monoclinic ordered Sn0.625Si0.375 [Cm, no. 8] by PET-OMat-S (machine-learned potential) -> frequency of the highest optical mode at Γ in the computed cell 328.5 cm-1
2H-WS2 [P63/mmc], at 4.5 GPa by LDA -> computed energy band gap 0.56 eV; vs expt.: WS2 (P63/mmc) at ambient pressure: band gap = 1.4 eV (bulk, indirect)
hexagonal Ga3AuSr2 [P-6m2, no. 187] by HSE (remark: doubtful: it includes the strain energy of another functional's geometry) -> enthalpy of formation -0.56 eV per atom
Cu3Sn [P63/mmc], +1.5% biaxial strain in the (11-20) plane by r²SCAN -> strain perpendicular to the (11-20) plane -1.917 %
tetragonal ScBa2O3Cl [P4/nmm, no. 129] by r²SCAN+D3(BJ) -> conduction-band effective mass 0.58 m0
orthorhombic tellurium(IV) oxide [Pmc2_1, no. 26] by LDA (remark: doubtful: it includes the strain energy of another functional's geometry) -> enthalpy of formation -1.16 eV per atom; vs expt.: TeO2 (P43212): formation enthalpy = -322.7 kJ/mol (298.15 K)
trigonal InAl2P2Bi [P3m1, no. 156] by HISS -> computed energy band gap 0.00 eV
rhombohedral WTa3O6 [R3, no. 146] by r²SCAN -> D_calc 12.14 g cm⁻³, mean nearest-neighbour distance 2.100 angstrom, lattice constant a 4.813 angstrom, c 16.83 angstrom, average bond length from Ta to its 6 closest atoms 2.124 angstrom
monoclinic TaZrSe4 [C2/m, no. 12] by HSE06+D3(BJ) -> computed energy band gap 0.00 eV
Sc2NiPd [P4/mmm] by optB88-vdW -> average band velocity magnitude at EF 5.410 10⁵ m/s
orthorhombic hafnium(IV) sulfide [Pca2_1, no. 29] by PBEsol0 -> computed lowest direct bandgap 2.936 eV
rhombohedral CuIrBa2 [R3m, no. 160], ε_biax = -0.75% in the (0001) plane by PET-OMAD-S (machine-learned potential) -> energy difference ΔE with respect to the unstrained lattice 1.087 meV/atom, mean biaxial stress (tension positive) -0.684 GPa
AlB2-type YB2 [P6/mmm] by r²SCAN -> average volume per atom 12.1 A^3/atom; vs expt.: volume = 12.12 Å³/atom (diffraction)
tetragonal AgTi3 [P4/mmm, no. 123] by GGA-PBEsol (remark: without LO-TO splitting) -> highest optical phonon frequency at Γ 279 cm-1
monoclinic LaSrO4 [Cm, no. 8], biaxially strained by +2.25% in the (100) plane, cell otherwise fixed by r²SCAN (remark: without LO-TO splitting) -> highest optical phonon frequency at Γ 1034 cm-1
NiGaSb [R-3m] by GGA-PBEsol -> enthalpy of formation -0.23 eV per atom
Na4Hg4TeSe3 [Cm] by GGA-PBEsol -> conduction-band effective mass 0.23 m0
cubic strontium difluoride by r²SCAN -> frequency of the highest optical mode at Γ in the computed cell 355.3 cm-1
wolframite-type scandium orthotantalate, ε_biax = +0.75% in the (010) plane by SevenNet-0 (machine-learned potential) (remark: without LO-TO splitting) -> highest optical phonon frequency at Γ 779 cm-1
triclinic Al2BaSiSe6 [P1, no. 1] by r²SCAN -> enthalpy of formation -1.21 eV per atom
tetragonal ZnCd4SeTe4 [I-4m2, no. 119] by PBEsol+D3(BJ) -> conduction-band effective mass 0.06 m0
tetragonal ZnPd5Ti [P4/mmm, no. 123] by GGA-PBEsol -> lowest zone-center optical phonon frequency (negative if imaginary) 100.3 cm-1
tetragonal ordered Cs0.5Rb1.5S [P-4m2, no. 115] by r²SCAN-L -> hole effective mass (harmonic mean over directions) 2.507 m0
tetragonal SnCs2ClBr5 [I4mm, no. 107] by r²SCAN -> average volume per atom 36.1 A^3/atom
orthorhombic cobalt diselenide by r²SCAN -> computed energy band gap 0.00 eV; vs expt.: CoSe2 (Pa-3): band gap = 0 eV (a metal, no gap)
orthorhombic Al3CdRu2 [Cmmm, no. 65] by LDA -> N(E) within ~0.2 eV of EF 0.339 states/eV per atom
VCu3 [Pm-3m] by HISS (remark: without LO-TO splitting) -> highest optical phonon frequency at Γ 247 cm-1
monoclinic ordered Sn2Te0.5S2.5 [Cm, no. 8] by r²SCAN+rVV10 (remark: doubtful: the cell and its end members may not have kept one structure) -> mixing enthalpy with respect to P-3m1 Sn2Te3 and P-3m1 Sn2S3 13.37 meV/atom
tetragonal Ta5V3 [P4/mmm, no. 123] by HSE -> computed energy band gap 0.00 eV
rock-salt cadmium monosulfide [Fm-3m, no. 225], under uniaxial strain of +1% in the [110] direction, other dimensions fixed by HSE -> computed energy band gap 1.20 eV; vs expt.: unstrained CdS (phase not stated): band gap = 2.43 eV (298 K, direct, bulk value)
rhombohedral In4HgSb4S [R3m, no. 160], uniaxial [1-100] strain of +2% by HSE -> computed energy band gap 0.15 eV
orthorhombic ordered Nb3Mo1.5W0.5 [Amm2, no. 38] by r²SCAN -> D_calc 10.07 g cm⁻³, mean nearest-neighbour distance 2.772 angstrom, lattice constant a 4.566 angstrom, lattice constant b 4.573 angstrom, c 16.25 angstrom, average bond length from Mo to its 8 closest atoms 2.785 angstrom